Computed values

When ordered Al$_{0.75}$In$_{0.25}$N (space group P$\bar{4}$3m, #215) is calculated with PBE (remark: without LO-TO splitting), the highest phonon wavenumber at q = 0 (without LO–TO splitting) is 664 cm-1. We ran LDA on IrNiCu (space group Fmm2) (remark: doubtful: it includes the strain energy of another functional's geometry) and found that its E$_{f}$ is 0.29 eV/atom. We ran PBEsol on ordered In$_{1.5}$Al$_{0.5}$O$_{3}$ (space group R3, #146) and found that its calculated direct band gap is 1.825 eV. When ordered TlGaSe$_{0.5}$Te$_{1.5}$ (space group Fmm2, #42) is calculated with BLYP (remark: doubtful: it includes the strain energy of another functional's geometry), the E$_{f}$ is -0.42 eV/atom. When ordered CdGe$_{0.5}$Si$_{0.5}$N$_{2}$ (space group Pc, #7) is calculated with PBE, the calculated E$_{g}$ is 1.20 eV. When Li$_{6}$CS (space group P$\bar{6}$m2, #187) is calculated with PBEsol, the electronic density of states near the Fermi level (within about 0.2 eV) is 0.108 states/eV per atom. When CoPtIr2Si4 (space group Pm) is calculated with PBE, the volume is 14.1 Å3/atom. We ran rSCAN on a sheet of As2Se3 (on the lattice of Sb2Se3) and found that its E$_{vac}$ − E$_{VBM}$ is 5.72 eV. When δ-tungsten mononitride (space group P$\bar{6}$m2, #187) is calculated with MACE-MPA-0 (machine-learned potential), the bulk elastic modulus is 501 GPa. Experimentally, WN (P-6m2) has a bulk modulus of 342 GPa (powder, hydrostatic volume compression). When PdCo$_{2}$Fe (space group P4mm, #99) (+3.6% biaxial strain in the (110) plane, other dimensions held) is calculated with PW91, the electronic density of states near the Fermi level (within about 0.2 eV) is 0.928 states/eV per atom, the ⟨v$_{F}$⟩ is 3.186 10⁵ m/s, the spin polarization around the Fermi energy is -64.95 % and the maximum local spin moment is 2.926 Bohr magnetons. We ran PBE+U on VFe$_{2}$Cu$_{3}$O$_{6}$ (space group P$\bar{3}$m1, #164) and found that its maximum local spin moment is 4.290 Bohr magnetons. When Al$_{4}$CuNiIr$_{2}$ (space group Cmmm, #65) (-1.2% uniaxial strain along [010]) is calculated with PBEsol, the electronic density of states near the Fermi level (within about 0.2 eV) is 0.295 states/eV per atom, the strain energy per atom is 0.780 meV per atom and the uniaxial stress (+ tensile, − compressive) is -1.585 GPa.